{"formula": "cubic NbWMo2", "sg": "Fm-3m", "xc": "DFT (PBEsol)", "Debye characteristic temperature from elastic data [K]": 415.9}
{"formula": "Cu3Au-type La3In", "case": "ε_biax = -2% in the (110) plane", "xc": "MACE-MPA-0 (machine-learned potential)", "volume [Å^3/atom]": 32, "experiment": "unstrained La3In (Pm-3m): volume = 32.88 Å³/atom (diffraction)"}
{"formula": "NiMo3", "sg": "P2/m", "xc": "EAM (force field)", "bulk modulus [GPa]": 187}
{"formula": "cubic MnAu2Al", "sg": "Fm-3m", "xc": "DFT (PBE)", "density of states within about 0.2 eV of the Fermi energy [states/eV per atom]": 0.409, "average band velocity magnitude at EF [10⁵ m/s]": 7.930, "degree of spin polarisation around EF [%]": -28.23, "maximum atom-resolved spin moment [Bohr magnetons]": 3.773}
{"formula": "1T-SnSe2", "sg": "P-3m1", "case": "-1.5% biaxial strain in the (0001) plane", "xc": "PBE+D3(BJ)", "calculated smallest valence-to-conduction band gap at the same k-point [eV]": 1.116, "experiment": "unstrained SnSe2 (CdI2 type (C6), P-3m1): smallest direct gap = 1.62 eV (direct transition, optical absorption)"}
{"formula": "Sb4Se3Te3", "case": "sheet, +1.5% biaxial strain in its plane", "xc": "DFT (PBE)", "energy relative to the unstrained structure [meV/atom]": 3.163, "average in-plane stress (tensile positive) [N/m]": 1.124}
{"formula": "CuBiOTe", "sg": "P4/nmm", "case": "-0.5% biaxial strain in the (001) plane", "xc": "MACE-MPA-0 (machine-learned potential)", "energy relative to the unstrained structure [meV/atom]": 0.361, "half-trace of the in-plane stress tensor (compression negative) [GPa]": -0.583}
{"formula": "trigonal CdBeSeTe", "sg": "P3m1", "xc": "DFT (PBE)", "minimum optical phonon frequency ω_min at the Γ point (imaginary modes negative) [1/cm]": 49.93}
{"formula": "Hf2ZrTiN4", "sg": "P2/m", "case": "+2% biaxial strain in the (001) plane, other dimensions held", "xc": "DFT (PBEsol)", "mean distance to the closest neighbouring atom [Å]": 2.249, "minimum first-shell coordination distance d_min of Hf [Å]": 2.241, "distance from Hf to its farthest first-shell neighbor [Å]": 2.271}
{"formula": "orthorhombic ordered W0.25Mo0.75Te2", "sg": "Imm2", "xc": "DFT (PBE)", "remark": "doubtful: it includes the strain energy of another functional's geometry", "formation enthalpy [eV/atom]": -0.2}
{"formula": "rhombohedral TlYS2", "sg": "R-3m", "case": "constrained to the TlBiS2 lattice", "xc": "DFT (PBE)", "electron effective mass [m_e]": 1.34}
{"formula": "rhombohedral PbAl2TiO6", "sg": "R32", "xc": "DFT (PBE)", "harmonic mean of the directional hole effective masses [m_e]": 1.791}
{"formula": "CdMnSeTe", "sg": "Cm", "xc": "r2SCAN meta-GGA", "maximum atom-resolved spin moment [Bohr magnetons]": 4.166}
{"formula": "quartz (SiO2)", "sg": "P3221", "case": "ε_biax = -1.5% in the (0001) plane", "xc": "DFT (PBE)", "static dielectric constant ε0": 5, "experiment": "unstrained SiO2 (quartz, P3121): static permittivity = 4.58 (single crystal, thickness direction of transducer element)"}
{"formula": "AlIn3N4", "sg": "Cm", "case": "-0.75% biaxial strain in the (010) plane", "xc": "DFT-LDA", "harmonic mean of the directional hole effective masses [m_e]": 0.267, "energy relative to the unstrained structure [meV/atom]": 1.439, "half-trace of the in-plane stress tensor (compression negative) [GPa]": -2.059}
{"formula": "CsLiPb2Cl6", "sg": "P4/mmm", "case": "at 4.5 GPa", "xc": "DFT-LDA", "harmonic mean of the directional hole effective masses [m_e]": 0.557}
{"formula": "rhombohedral Mn2CoNiSb2", "sg": "R3m", "case": "P = 3 GPa", "xc": "DFT (PBEsol)", "net magnetization [μB/atom]": 1.2}
{"formula": "cubic HoAuSn", "sg": "F-43m", "case": "ε_biax = +1% in the (001) plane", "xc": "DFT (PBEsol)", "net magnetization [μB/atom]": 1.2}
{"formula": "rhombohedral BiInGa2O6", "sg": "R-3", "case": "ordered, space group R-3, 100% unlike pairs", "xc": "DFT (PBE)", "harmonic mean of the directional hole effective masses [m_e]": 2.146, "largest normal-mode wavenumber at the simulation cell's Brillouin-zone center [1/cm]": 587.6, "E − E(R3 ordering) [meV/atom]": 6.478}
{"formula": "t-HfO2", "xc": "MACE-MPA-0 (machine-learned potential)", "volume [Å^3/atom]": 11, "experiment": "HfO2 (P21/c): volume = 11.53 Å³/atom (diffraction)"}
{"formula": "monoclinic ordered Rb0.5K0.5Re2As2", "sg": "C2/m", "case": "ε_biax = +0.5% in the (010) plane", "xc": "DFT-LDA", "volume [Å^3/atom]": 21}
{"formula": "monoclinic Pt3IrSi4", "sg": "Pm", "case": "ε_biax = -1.5% in the (001) plane", "xc": "MACE-MPA-0 (machine-learned potential)", "volume [Å^3/atom]": 15}
{"formula": "tetragonal La2Ti3AuSi4", "sg": "P-4m2", "xc": "r2SCAN meta-GGA", "density of states within about 0.2 eV of the Fermi energy [states/eV per atom]": 0.814}
{"formula": "monoclinic AgCuAl2", "sg": "P2/m", "case": "ε_biax = +2.4% in the (001) plane", "xc": "DFT (PBE)", "average band velocity magnitude at EF [10⁵ m/s]": 9.230, "energy relative to the unstrained structure [meV/atom]": 5.957, "half-trace of the in-plane stress tensor (compression negative) [GPa]": 2.449}
{"formula": "trigonal ordered In0.25Ga0.75S", "sg": "P3m1", "case": "+2% (0001) biaxial strain, out-of-plane dimension fixed", "xc": "HSE06@PBE", "calculated smallest valence-to-conduction band gap at the same k-point [eV]": 1.819}
{"formula": "trigonal ordered Mg0.25Cd0.5Zn0.25S", "sg": "P3m1", "case": "+2% uniaxial strain parallel to [1-100]", "xc": "DFT (PBEsol)", "volume [Å^3/atom]": 23}
{"formula": "orthorhombic Fe5Pt2Ni4Ag", "sg": "Pmm2", "case": "+0.75% shear deformation between [010] and [001]", "xc": "EAM (force field)", "energy relative to the unstrained structure [meV/atom]": 0.168, "shear stress σs [GPa]": 0.611}
{"formula": "orthorhombic ZrSiO4", "sg": "P21212", "xc": "DFT (PBEsol)", "minimum optical phonon frequency ω_min at the Γ point (imaginary modes negative) [1/cm]": -103.1, "average high-frequency dielectric constant": 4.718, "directionally averaged long-wavelength refractive index": 2.172, "experiment": "ZrSiO4 (phase not stated): electronic permittivity = 3.8 (from refractive index squared); ZrSiO4 (zircon, I41/amd): refractive index = 1.923 (at 589 nm, approximate)"}
{"formula": "cubic NiFe", "sg": "Pm-3m", "xc": "SevenNet-0 (machine-learned potential)", "volume [Å^3/atom]": 12, "experiment": "NiFe (P4/mmm): volume = 11.49 Å³/atom (diffraction)"}
{"formula": "rhombohedral Ba2Si3C", "sg": "R32", "xc": "DFT (PBE)", "lattice parameter a [Å]": 8.859, "c-axis lattice parameter [Å]": 13.82, "mass per unit volume [g/cm³]": 3.934, "mean distance to the closest neighbouring atom [Å]": 2.377}
{"formula": "B2 TiRu", "sg": "Pm-3m", "case": "+1.6% (110) biaxial strain, out-of-plane dimension fixed", "xc": "SevenNet-l3i5 (machine-learned potential)", "remark": "without LO-TO splitting", "highest optical phonon frequency at Γ [1/cm]": 135}
{"formula": "tetragonal ordered Ca0.5Sr0.5SnO3", "sg": "P4/mmm", "case": "P = 1.5 GPa", "xc": "DFT (PBEsol)", "electron effective mass [m_e]": 0.22}